| formula | symmetry | system | functional | remark | result | experiment |
|---|---|---|---|---|---|---|
| phosphorus pentaselenide | #43 | -1.2% biaxial strain in the (100) plane | optB88-vdW | - | calculated band gap 0.29 eV | - |
| ordered Al₀.₅In₀.₅N | #123 | at 3 GPa | GW (G0W0 from PBEsol) | - | calculated smallest direct gap 3.280 eV | Al0.5In0.5N (alloy, wurtzite, P63mc): optical gap = 2.56 eV (film, sputtered on sapphire, degenerate n-type 10^20-10^21 cm-3, Burstein-Moss shifted) |
| 4H-silicon carbide | #186 | -1.5% biaxial strain in the (0001) plane | DFT-PBEsol | - | lattice constant a 3.033 Å; lattice constant c 10.11 Å; density 3.304 g/cm³; mean distance to the nearest neighbour 1.865 Å; shortest distance from Si to its first shell of neighbours 1.864 Å; longest distance from Si to its first shell of neighbours 1.891 Å | unstrained SiC (4H, P63mc): a = 3.08, c = 10.082 Å (298 K); unstrained SiC (mixed 4H and 6H, P63mc): density = 3.21 g/cm³ (ceramic, sintered with 1.5 wt% C added, about 0.6 wt% O in powder) |
| HfZrS4 | P-3m1 | - | PBE+D3(BJ) | - | calculated smallest direct gap 1.439 eV | - |
| sphalerite (zinc sulfide) | - | +3% biaxial strain in the (001) plane, other dimensions held | DFT-PBE | - | mean in-plane stress, positive in tension 4.025 GPa | - |
| GeSi₂ | #156 | -1% uniaxial strain along [0001] | DFT-PBE | - | energy relative to the unstrained cell 1.117 meV/atom; uniaxial stress, positive in tension -1.636 GPa | - |
| sphalerite-type cadmium telluride | - | - | SevenNet-l3i5 (machine-learned potential) | - | volume 36.4 Å³/atom | volume = 34.01 Å³/atom (diffraction) |
| V2Ni | Fm-3m | at 12 GPa | DFT-r2SCAN | - | density of states within about 0.2 eV of the Fermi level 1.661 states/eV per atom; mean Fermi velocity 2.564 10⁵ m/s | - |
| SnGe₂Se₃ | #12 | at 1.5 GPa | PET-OMat-S (machine-learned potential) | - | volume 23.7 Å³/atom | - |
| ordered In₀.₅Ga₀.₅Sb | #59 | at 2 GPa | DFT-PBEsol | - | volume 24.6 Å³/atom | - |
| tetragonal InTe | I4/mcm | at 6 GPa | DFT-HSE06 | - | calculated band gap 0.00 eV | InTe (I4/mcm) at ambient pressure: band gap = 0.22 eV (polycrystal, optical absorption) |
| TiHfCN | #160 | - | DFT-r2SCAN | - | density of states within about 0.2 eV of the Fermi level 0.292 states/eV per atom; mean Fermi velocity 6.741 10⁵ m/s | - |
| cubic barium stannate | - | started as P4mm | PBE0 | - | calculated smallest direct gap 3.698 eV | smallest direct gap = 3.57 eV (cubic perovskite, single crystal, 300 K, STEM-EELS) |
| Hf2CrN3 | P-3m1 | - | DFT-PBE | not the ground state | density 11.69 g/cm³; mean distance to the nearest neighbour 2.182 Å; lattice constant a 3.166 Å; lattice constant c 7.383 Å; mean distance from the Cr site to its 6 nearest neighbours 2.132 Å | - |
| ordered BiSbS₁.₅Se₁.₅ | #160 | +1.5% uniaxial strain along [1-100] | PBE+D3(BJ) | - | calculated smallest direct gap 0.290 eV | - |
| NbZrVN3 | Fmm2 | - | MACE-MPA-0 (machine-learned potential) | - | formation energy -1.22 eV/atom | - |